| Crystal | Space group | Functional | Result | expt. |
|---|---|---|---|---|
| ordered Hg0.5Cd0.25Zn0.25Se | I-42m | the study of doping limits (r²SCAN, against HSE06's band edges) | E_pin(p-type) − E_VBM -0.03 eV; n-type pinning energy below the CBM -0.66 eV | - |
| MnSiO3 (manganese metasilicate) | C2/c | r²SCAN+U | cell volume per atom 11.6 A^3/atom | MnSiO3 (P-1): volume 11.50 Å³/atom (diffraction) |
| Sn2Na4Si3O12 | R-3c | r²SCAN | calculated lowest direct bandgap 4.11 eV | - |
| Lu4Ca5Ge10 | Cmmm | r²SCAN | ρ 6.29 g/cc; energy relative to competing phases 41 meV/atom; cohesive energy 4.24 eV/atom; density of states at the Fermi level 0.31 per eV per atom | - |